Calculated properties

Task: estimate the CHGNet 0.3.0 (machine-learned potential) result for Cs2K2Cd4AsP3 [Cm] (at 1 GPa) (remark: without LO-TO splitting).
Answer: highest-frequency Γ mode without LO–TO splitting 223 cm^-1

Task: estimate the DFT-r2SCAN result for Ga₂SbSe [P4/mmm] (remark: without LO-TO splitting).
Answer: highest-frequency Γ mode without LO–TO splitting 191 cm^-1

Task: estimate the DFT-PBEsol result for Mg₂ZrGeN₄ [Pmn2₁] (remark: without LO-TO splitting).
Answer: highest-frequency Γ mode without LO–TO splitting 742 cm^-1

Task: estimate the DFT-PBEsol result for TaTiRu6 [P4/mmm] (remark: without LO-TO splitting).
Answer: highest-frequency Γ mode without LO–TO splitting 235 cm^-1

Task: estimate the DFT-HSE06 result for IrPt₂ [Immm] (remark: without LO-TO splitting).
Answer: highest-frequency Γ mode without LO–TO splitting 159 cm^-1

Q: What does DFT-PBEsol give for NbCr₂C₂N [Amm2] (remark: without LO-TO splitting)?
A: The highest-frequency Γ mode without LO–TO splitting is 659 cm^-1.

Q: What does DFT-HSE06 give for TiNb₃B₄ [Pmm2] (remark: without LO-TO splitting)?
A: The highest-frequency Γ mode without LO–TO splitting is 677 cm^-1.

Task: estimate the DFT-PBEsol result for Ca₂ZnPtN [P4/mmm] (remark: without LO-TO splitting).
Answer: highest-frequency Γ mode without LO–TO splitting 674 cm^-1

Task: estimate the DFT-PBEsol result for LiRuBr₆ [R3̄] (remark: not the ground state; doubtful; without LO-TO splitting).
Answer: highest-frequency Γ mode without LO–TO splitting 266 cm^-1

Task: estimate the SevenNet-l3i5 (machine-learned potential) result for CsLiGeF6 [P312] (-1.5% biaxial strain in the (0001) plane) (remark: without LO-TO splitting).
Answer: highest-frequency Γ mode without LO–TO splitting 573 cm^-1

Q: What does DFT-r2SCAN give for Zr₂SSeTe₂ [Imm2] (remark: without LO-TO splitting)?
A: The highest-frequency Γ mode without LO–TO splitting is 272 cm^-1.

Task: estimate the BEEF-vdW result for InAl₃As₃Sb [P3m1] (remark: without LO-TO splitting).
Answer: highest-frequency Γ mode without LO–TO splitting 360 cm^-1

Q: What does PET-OMat-S (machine-learned potential) give for In₄P₂NSb [P3m1] (remark: without LO-TO splitting)?
A: The highest-frequency Γ mode without LO–TO splitting is 476 cm^-1.

Q: What does DFT-r2SCAN give for Pt4Si3Ge [Pm] (-3% uniaxial strain along [001], other dimensions held) (remark: without LO-TO splitting)?
A: The highest-frequency Γ mode without LO–TO splitting is 418 cm^-1.

Task: estimate the DFT-PBEsol result for SrO2 [Cmcm] (-2% uniaxial strain along [100]) (remark: without LO-TO splitting).
Answer: highest-frequency Γ mode without LO–TO splitting 898 cm^-1
In the lab, unstrained SrO2 (I4/mmm) shows a highest zone-centre phonon of 865 cm⁻¹ (powder, Raman).

Q: What does MACE-MPA-0 (machine-learned potential) give for Cd₄BiTeSBr [I4̄m2] (remark: without LO-TO splitting)?
A: The highest-frequency Γ mode without LO–TO splitting is 183 cm^-1.